crystal, symmetry, system, method, remark, result, experiment
orthorhombic BiCoTe, Pmn21, -, PBEsol, -, elastic Debye temperature 281.2 K, -
rhombohedral Rb3SbTe3, R3m, -, PBEsol, -, bulk modulus 12 GPa, -
hexagonal AlW2C, P63/mmc, -, mBEEF, -, density of states within about 0.2 eV of the Fermi level 0.580 states/eV per atom, -
tetragonal PtRuCaSi2, I-4m2, -, HSE06, -, volume 17 Å³ per atom, -
tetragonal Mo3TaTi2, P4mm, -, HSEsol, -, density of states within about 0.2 eV of the Fermi level 0.833 states/eV per atom, -
BaCaN4, C2, -, HSE06, -, volume 16 Å³ per atom, -
orthorhombic PtRhRuMo, Pmmm, -, LDA, doubtful: it includes the strain energy of another functional's geometry, formation energy -0.2 eV per atom, -
trigonal ordered Si0.5Ge0.5, P-3m1, +0.75% biaxial strain in the (0001) plane, PBEsol, -, "energy relative to the unstrained cell 1.402 meV/atom; mean in-plane stress, positive in tension 1.386 GPa", -
InGa3Te2S2, P3m1, -, LDA, -, volume 25 Å³ per atom, -
SrIn2P2, R-3m, -, r²SCAN+rVV10, -, computed smallest direct gap 0.617 eV, -
orthorhombic Sb2Te2Se, Immm, -, LDA, -, shear modulus (Hill average) 17.95 GPa; Young's modulus (Hill average) 47.30 GPa; Poisson's ratio (Hill average) 0.318; longitudinal speed of sound in a polycrystal 3.245 km/s; transverse speed of sound in a polycrystal 1.678 km/s; elastic Debye temperature 179.8 K, -
trigonal NbTaMoC3, P-3m1, -, PBEsol, -, volume 11 Å³ per atom, -
tetragonal ordered AlP0.25As0.5Sb0.25, I-42m, -, GFN1-xTB (tight binding), -, volume 22 Å³ per atom, -
cubic NbAu3Te4, P-43m, "-3% biaxial strain in the (110) plane, other dimensions held", HSE06, -, computed band gap 1.4 eV, -
cubic ordered Mg0.875Zn0.125, Fm-3m, -, LDA, -, volume 20 Å³ per atom, -
A15 V3Pd, Pm-3n, -, PET-OMAD-S (machine-learned potential), -, lowest optical phonon at the zone centre (negative if imaginary) 130.2 cm⁻¹, -
tetragonal CuO, P42/mmc, on the lattice of PdO, PBEsol, -, density of states within about 0.2 eV of the Fermi level 0.589 states/eV per atom; mean Fermi velocity 2.808 10⁵ m/s, -
tetragonal Ca2SeF2, I4/mmm, -, r2SCAN, -, density 3.746 g/cm³; mean distance to the nearest neighbour 2.485 Å; mean distance from Se to its 20 nearest neighbours 3.466 Å, -
tetragonal CdZnPt2Sr, I-4m2, on the lattice of SrPt2ZnIn, r2SCAN, -, resistivity from phonons at 300 K (in the basal plane) 17.03 μΩ cm; resistivity from phonons at 300 K (along c) 9.960 μΩ cm; electron-phonon coupling constant λ 0.299; electrons' mean free path at 300 K 12.20 nm, -
rhombohedral CdCa2TeO6, R3, -, LDA, -, computed band gap 2.3 eV, "CdCa2TeO6 (P21/c): band gap 3.9 eV (powder, diffuse reflectance)"
tetragonal PdLaGeN, P4/nmm, -, AM05, -, density of states within about 0.2 eV of the Fermi level 0.400 states/eV per atom, -
orthorhombic ordered In2S2Te0.5Se0.5, Imm2, +3% shear strain between [010] and [001], PBEsol, without LO-TO splitting, highest zone-center phonon 337 cm⁻¹, -
orthorhombic Pt3La2Si, Pmm2, -, r2SCAN, -, formation energy -1.2 eV per atom, -
orthorhombic ordered In0.5Al0.5P0.5Sb0.5, Pmm2, -1% biaxial strain in the (001) plane, r2SCAN, -, volume 27 Å³ per atom, -